Calculated properties

crystal, space group, system, functional, remark, result, expt.
Ge4SSeTe2, "R3m, rhombohedral", at 1.5 GPa, HISS, -, atomic volume 24.0 A^3/atom, -
Sb4O2S2TeSe, "Cm, monoclinic", -, rVV10, -, incompressibility 27 GPa, -
Ti2NbSi2, P4/mbm, -, OFR2, -, enthalpy of formation -0.76 eV per atom, -
In3AlP3As, Pmm2, -, PBEsol+D3, doubtful: it includes the strain energy of another functional's geometry, enthalpy of formation -0.28 eV per atom, -
HgYAuGa, "F-43m, cubic", -, WC, -, lowest zone-center optical phonon frequency (negative if imaginary) 86.82 cm⁻¹, -
Y6WO12, R-3, +3% biaxial strain in the (11-20) plane, HSE06+BSE, -, exciton binding energy (lowest direct state) 1.191 eV; spectral position of the lowest-energy bright exciton 3.990 eV; 589 nm refractive index with excitonic contributions included 2.155, -
MgIn2S4, "P-42m, tetragonal", on the lattice of MgIn2Se4, PBEsol+D3(BJ), -, calculated band-gap energy 1.48 eV, -
Cd3STe2, "C2, monoclinic", -, HSE06 hybrid DFT, -, calculated band-gap energy 0.71 eV, -
Ir3RhCu, "Cm, monoclinic", -, DFT-LDA, -, DOS within ~0.4 eV of EF 0.946 states/eV per atom, -
Li2Ga2STe3, C2, -, r2SCAN meta-GGA, -, average distance from the Ga site to its 4 nearest neighbors 2.546 Å, -
InAl5As4P2, "P3m1, trigonal", -, r2SCAN meta-GGA, -, CBM effective mass 0.40 m_0, -
IrAg7, Fm-3m, -, r2SCAN meta-GGA, -, DOS within ~0.2 eV of EF 0.360 states/eV per atom, -
CsRbTlInO4, "P2/m, monoclinic", -, r2SCAN meta-GGA, -, atomic volume 16.9 A^3/atom, -
Ta2Se3, "P2_1/m, monoclinic", -3% biaxial strain in the (010) plane, r2SCAN-L, -, DOS within ~0.2 eV of EF 0.405 states/eV per atom; strain energy 18.59 meV per atom; average of the two in-plane principal stresses (tension taken as positive) -5.029 GPa, -
KLiCdS2, "P3m1, trigonal", -, DFT (PBEsol), -, elastic-constant Debye temperature TD 295.1 K, -
BaCa2Pb3S6, "C2/m, monoclinic", -, HSE06 hybrid DFT, -, "calculated direct gap Eg,dir 2.349 eV", -
ordered Ge0.5Si0.5C, "R3m, rhombohedral", +1% uniaxial strain along [0001], DFT-LDA, -, "calculated direct gap Eg,dir 2.056 eV", -
LaTi2GaC, P4/mmm, -, SCAN+rVV10, -, magnetization M 0.28 μ_B/atom, -
Cd2In3AlO8, "R-3m, rhombohedral", -, DFT (PBEsol), -, CBM effective mass 0.19 m_0, -
Zn3Al3Sb2AsSe3, "Cm, monoclinic", -, DFT (PBEsol), -, vL (polycrystal) 4.601 km s⁻¹; polycrystalline transverse sound velocity 2.529 km s⁻¹; elastic-constant Debye temperature TD 288.2 K, -
Li2H6S3O, "Cm, monoclinic", -, SevenNet-0+D3(BJ) (machine-learned potential), -, enthalpy of formation -0.68 eV per atom, -
Cd3SnS3Se, R3m, -, DFT (PBEsol), without LO-TO splitting, highest-frequency Γ mode without LO–TO splitting 247 cm⁻¹, -
W2Al2SO7, "Imm2, orthorhombic", -, HSE06 hybrid DFT, doubtful: it includes the strain energy of another functional's geometry, enthalpy of formation -2.04 eV per atom, -
TaS2, "R-3m, rhombohedral", -, DFT-LDA, -, atomic volume 18.6 A^3/atom, TaS2 (Fmm2): volume 35.06 Å³/atom (diffraction)
InGa2BSb4, "Pm, monoclinic", -, DFT (PBEsol), -, polycrystalline transverse sound velocity 2.280 km s⁻¹; elastic-constant Debye temperature TD 251.6 K, -
CSi2, C2/m, -, HLE17, -, DOS within ~0.2 eV of EF 0.080 states/eV per atom, -
CoAl2, "Fm-3m, cubic", -, HSE06 hybrid DFT, -, enthalpy of formation -0.08 eV per atom, -
LaTaNbRu3, I4/mmm, -, r2SCAN+SOC, -, DOS within ~0.4 eV of EF 0.574 states/eV per atom, -
ZrW2S5Se, "Cm, monoclinic", +2.25% biaxial strain in the (001) plane, r2SCAN+rVV10, -, lowest zone-center optical phonon frequency (negative if imaginary) 57.83 cm⁻¹, -
ordered Mg0.5Zn0.5Rh, "Fm-3m, cubic", -, DFT (PBEsol), -, room-temperature resistivity 6.7 μΩ·cm, -
Hg2Zn4TeSSe4, "C2, monoclinic", +2.4% shear strain between [100] and [010], PET-MAD-S 1.6 (machine-learned potential), -, strain energy 1.416 meV per atom; τ 0.747 GPa, -
Ru2AgCu3, Amm2, at 1.5 GPa, DFT (PBEsol), -, lowest zone-center optical phonon frequency (negative if imaginary) 65.14 cm⁻¹, -